{"compound": "zinc telluride", "space_group": "F-43m", "system": "[111] axis strained uniaxially by +3%", "method": "PET-MAD-S 1.6 (machine-learned potential)", "volume [Å³ per atom]": 29.0, "expt.": "unstrained ZnTe (F-43m): volume 28.22 Å³/atom (diffraction)"}
{"compound": "half-Heusler ScPtSb", "method": "WC", "volume [Å³ per atom]": 21.0}
{"compound": "laurite (ruthenium disulfide)", "method": "GGA-PBEsol", "volume [Å³ per atom]": 14.5, "expt.": "volume 14.72 Å³/atom (diffraction)"}
{"compound": "β-AgI", "space_group": "P63mc", "system": "at 1 GPa", "method": "r²SCAN", "volume [Å³ per atom]": 34.4, "expt.": "AgI (P63mc) at ambient pressure: volume 34.03 Å³/atom (diffraction)"}
{"compound": "α-ThSi2-type LaSi2", "space_group": "I41/amd", "method": "GGA-PBE", "volume [Å³ per atom]": 21.8}
{"compound": "TaMo3", "space_group": "Cmmm", "method": "GGA-PBE", "volume [Å³ per atom]": 16.3}
{"compound": "MgZnO2", "space_group": "R-3m", "method": "PET-MAD-S 1.6 (machine-learned potential)", "volume [Å³ per atom]": 9.5}
{"compound": "Ag3Pb", "space_group": "Pm-3m", "method": "PET-OMAD-S (machine-learned potential)", "volume [Å³ per atom]": 19.3}
{"compound": "wurtzite zinc sulfide", "space_group": "P6_3mc", "method": "GGA-PBEsol", "volume [Å³ per atom]": 19.2, "expt.": "volume 19.81 Å³/atom (diffraction)"}
{"compound": "ordered Ta0.5Nb0.5Ru", "space_group": "P4/mmm", "method": "r2SCAN+rVV10", "volume [Å³ per atom]": 15.8}
{"compound": "SrAl4", "space_group": "I4/mmm", "method": "GGA-PBE", "volume [Å³ per atom]": 22.4}
{"compound": "Sn3PbSe4", "space_group": "Pm-3m", "method": "GGA-PBEsol", "volume [Å³ per atom]": 26.8}